First-principles data

crystal	space group	system	functional	calculated energy band gap [eV]	measured
cubic BaF2	-	-	GLLB-SC	12.60	band gap 10.5 eV
trigonal Al3 Cu2 Ir1	P-3m1, trigonal	-	HSE03+SOC	0.00	-
Al4Se4BrClI2	P1	on the lattice of Al4Te4BrClI2	GW (G0W0@r2SCAN)	4.06	-
rhombohedral Ag1 Ba2 Br6 Rb1	R3, rhombohedral	-	DD-RSH-CAM	6.46	-
rhombohedral Bi1 I6 In1 Rb2	R-3, rhombohedral	-	DFT-PBEsol	0.72	-
ZrNbSe4	I-4m2	-1.5% uniaxial strain along [001], other dimensions held	DFT-HSE06	0.00	-
orthorhombic Cu1 In1 S1 Se1	I212121, orthorhombic	uniaxially strained by -0.75% along [001]	B3PW91	1.30	unstrained Cu1 In1 S1 Se1 (alloy, I-42d): band gap 1.2 eV
orthorhombic In1 N4 Sc1 Y2	Cmmm, orthorhombic	at 2.5 gigapascals	SCAN	1.27	-
InGa2PSb2	Cm	-	DFT (LDA)	0.00	-
orthorhombic Ba2 O7 Ta2	Imma, orthorhombic	under +2.4% shear between [001] and [010]	GW (G0W0@HSE06)	4.91	-
MgAg2SiSe4	I-4	on the lattice of MgAg2SiS4	DD-RSH-CAM	3.14	-
Cd4SSeTe2	I-42m	on the lattice of Hg4SSeTe2	HSE12+SOC	1.32	-
cubic Ca1 F6 K2 Zn1	Fm-3m, cubic	-	DFT-r2SCAN	6.10	-
TaCuSi2	P4/nmm	on the lattice of HfCuSi2	DFT-HSE06	0.00	-
TiAl3-type Pd3In	I4/mmm, tetragonal	biaxially strained by +2% in the (110) plane, cell otherwise fixed	DFT-HSE06	0.00	-
trigonal Cs1 Mg2 Na1 Sb2	P-3m1, trigonal	same cell size and shape as CsNaCd2Sb2	DFT-r2SCAN	1.47	-